Computed values

Formula	Space group	Theory	Mean atomic volume [Å3/atom]	measured
La₃Sc₂InN₆	#156	PET-OMat-S+D3(BJ) (machine-learned potential)	14.8	-
SnO2	P42/nmc	PET-OMAD-S (machine-learned potential)	11.4	SnO2 (P42/mnm): volume = 11.91 Å³/atom (diffraction)